Calculated properties

Q: What does r2SCAN+D3(BJ) give for Ti<sub>6</sub>Sn<sub>2</sub>O(111) (Fm-3m) (9.5-Å-thick slab)?
A: The density of electronic states g(E) within roughly 0.2 eV on either side of the Fermi level is 1.270 states/eV per atom.

Q: What does DFT-HSE06 give for CuMoO<sub>4</sub>(110) (Cmcm) (9.6-Å-thick slab)?
A: The electron affinity χ is 4.15 eV.

Task: estimate the DFT-PBEsol result for a neutral Cl vacancy (V<sub>Cl</sub>) (site 1 of 2) in KNa<sub>2</sub>YCl<sub>6</sub> (R3) (30-site supercell).
Answer: net spin magnetisation per cell 1 μB and largest on-site spin moment 0.123 μB

Task: estimate the MGGAC result for Au<sub>2</sub>AgIn(100) (I-4m2) (10.2-Å-thick slab).
Answer: computed band gap E<sub>g</sub> 0.00 eV

Q: What does r2SCAN+rVV10 give for CaF<sub>2</sub>(311) (Fm-3m) (6.5-Å-thick slab)?
A: The computed lowest direct bandgap is 6.878 eV.
In the lab, bulk CaF2 (Fm-3m) shows a smallest direct gap of 12.1 eV (far-UV reflectance).

Q: What does DFT-PBEsol give for the (001) surface of Pb2SO4F2 (C2/c) (16.4 Å film)?
A: The ionization potential is 5.73 eV.

Task: estimate the MACE-MPA-0 (machine-learned potential) result for Ca<sub>2</sub>RhZn<sub>3</sub> (P6<sub>3</sub>/mmc).
Answer: isotropic shear modulus μ (Hill approximation) 27.07 GPa, VRH-averaged elastic modulus E 70.05 GPa, single-crystal elastic constant C11 81.00 GPa, single-crystal elastic constant C12 37.80 GPa, single-crystal elastic constant C13 43.29 GPa and single-crystal elastic constant C33 104.8 GPa

Q: What does DFT-r2SCAN give for Co<sub>2</sub>PtNi<sub>3</sub> (Amm2)?
A: The lowest zone-center optical phonon frequency (negative if imaginary) is 86.44 cm^-1.

Q: What does DFT-HSE06 give for HfTiNi<sub>2</sub> (P2<sub>1</sub>/m)?
A: The density of electronic states g(E) within roughly 0.2 eV on either side of the Fermi level is 0.437 states/eV per atom.

Q: What does optB88-vdW give for Ca2AgN (001) (No. 63) (14.6 Å film) (remark: doubtful: it includes the strain energy of another functional's geometry)?
A: The surface energy is 0.71 J/m^2.

Q: What does SCAN+rVV10 give for CaRh<sub>2</sub>Si<sub>2</sub> (I4/mmm)?
A: The computed band gap E<sub>g</sub> is 0.00 eV.

Task: estimate the r2SCAN+SOC result for Ce on the Ta site (Ce<sub>Ta</sub>) in hexagonal TaB<sub>2</sub> (12.5% Ce substitution).
Answer: density of electronic states g(E) within roughly 0.4 eV on either side of the Fermi level 0.355 states/eV per atom

Task: estimate the DFT-r2SCAN result for Sc<sub>4</sub>Pd<sub>2</sub>Ag(0001) (R-3m) (7.4-Å-thick slab).
Answer: density of electronic states g(E) within roughly 0.2 eV on either side of the Fermi level 0.725 states/eV per atom

Task: estimate the DFT-PBEsol result for HfAuCuIn(110) (F-43m) (9.2-Å-thick slab).
Answer: surface energy 1.39 J/m^2

Q: What does PBEsol+D3(BJ) give for neutral interstitial Cu (Cu<sub>i</sub>) in RbAuC<sub>2</sub> (P4/mmm) (32-site supercell) (remark: doubtful)?
A: The net spin magnetisation per cell is 0.183 μB and the largest on-site spin moment is 0.019 μB.

Q: What does vdW-DF-cx give for a neutral La vacancy in La2RuZn3 (R-3m) (24-atom cell, from the pure elements) (remark: doubtful: it includes the strain energy of another functional's geometry)?
A: The E<sub>form</sub> is 1.80 eV.

Q: What does DFT-HSE06 give for B1 YN?
A: The computed largest E<sub>g</sub> near the Fermi energy is 1.079 eV and the computed electronic gap between occupied and empty levels is 1.079 eV.
Experimentally, YN (Fm-3m) has a band gap of 1.5 eV.

Q: What does DFT-PBEsol give for beta-Cu<sub>3</sub>V<sub>2</sub>O<sub>8</sub> (remark: not the ground state; doubtful: the moment doesn't fit the electron count, so bands are partly filled on this k-mesh)?
A: The density of electronic states g(E) within roughly 0.4 eV on either side of the Fermi level is 0.277 states/eV per atom, the spin polarisation near the Fermi level is -24.50 % and the largest on-site spin moment is 0.550 μB.

Task: estimate the DFT (LDA) result for Sr2SbBr (I41/amd).
Answer: orientationally averaged effective hole mass (harmonic average) 0.420 mₑ, isotropic shear modulus μ (Hill approximation) 19.64 GPa, VRH-averaged elastic modulus E 49.20 GPa, single-crystal elastic constant C11 93.37 GPa and single-crystal elastic constant C12 10.38 GPa

Task: estimate the DFT-HSE06 result for Mg substituting for Au in Ba3Au2Zn2As4 (P-3m1) (1 in 6).
Answer: computed electronic gap between occupied and empty levels 0.000 eV

Q: What does DFT-r2SCAN give for InGa4BAs6 (Pm)?
A: The density is 5.363 g/cm^3, the mean nearest-neighbour distance is 2.343 Å, the cell parameter a is 6.876 Å, the b is 3.958 Å, the lattice constant c is 9.716 Å and the β angle of the conventional unit cell is 90.13 deg.

Q: What does rev-vdW-DF2 give for SnPt<sub>2</sub>Se<sub>6</sub> (P-31m) (remark: without LO-TO splitting)?
A: The maximum zone-center phonon frequency (no LO-TO splitting) is 225 cm^-1.

Q: What does DFT-r2SCAN give for a neutral Se vacancy (site 1 of 2) in MnGa2S2Se2 (P1) (35-atom cell, from the pure elements)?
A: The E<sub>form</sub> is 2.84 eV.

Q: What does optB88-vdW give for the (100) surface of TaGa2Al (I4/mmm) (3.8 Å film) (remark: doubtful)?
A: The density of electronic states g(E) within roughly 0.2 eV on either side of the Fermi level is 0.965 states/eV per atom.

Task: estimate the r2SCAN+SOC result for the (110) surface of Ir2Rh (P4/mmm) (7.6 Å film).
Answer: density of electronic states g(E) within roughly 0.2 eV on either side of the Fermi level 1.406 states/eV per atom

Q: What does DFT-HSE06 give for Mg<sub>8</sub>La (I4/mmm) (remark: doubtful: it includes the strain energy of another functional's geometry)?
A: The formation enthalpy is -0.06 eV per atom.

Task: estimate the DFT-HSE06 result for the (11-20) surface of ThCd2 (P6/mmm) (10.0 Å film).
Answer: vacuum work function 3.94 eV

Task: estimate the DFT (LDA) result for a sheet of Sb<sub>2</sub>Te<sub>5</sub> (C2/m) (1L).
Answer: computed band gap E<sub>g</sub> 0.83 eV

Q: What does vdW-DF2 give for neutral antisite Mg on the Sb sublattice (Mg<sub>Sb</sub>) in Mg<sub>2</sub>Pd<sub>3</sub>Sb (P-3m1) (pure-element reservoirs, 36-atom supercell) (remark: doubtful: it includes the strain energy of another functional's geometry)?
A: The E<sub>form</sub> is -2.10 eV.

Q: What does DFT-HSE06 give for Zn substituting for Pd (next to 2 Pd, 6 Ru and 4 Ta) in Ta2Ru3Pd3 (Pmmm) (1 in 12)?
A: The density of electronic states g(E) within roughly 0.4 eV on either side of the Fermi level is 0.466 states/eV per atom.

Task: estimate the r2SCAN+D3(BJ)-ATM result for KAsF<sub>6</sub>(11-20) (R-3m) (3.7-Å-thick slab).
Answer: surface energy 0.17 J/m^2

Task: estimate the vdW-DF-C09 result for Ru2IrRhCo5Pt (Cm).
Answer: density of electronic states g(E) within roughly 0.4 eV on either side of the Fermi level 1.425 states/eV per atom, spin polarisation near the Fermi level -11.86 % and largest on-site spin moment 1.643 μB